First-principles data

SCC-DFTB (tight binding) predicts that body-centered cubic elemental silicon [Im-3m, cubic] has a volume of 16.7 Å³/atom. Measurements on Si (Fd-3m) find a volume of 20.02 Å³/atom (298 K, diffraction).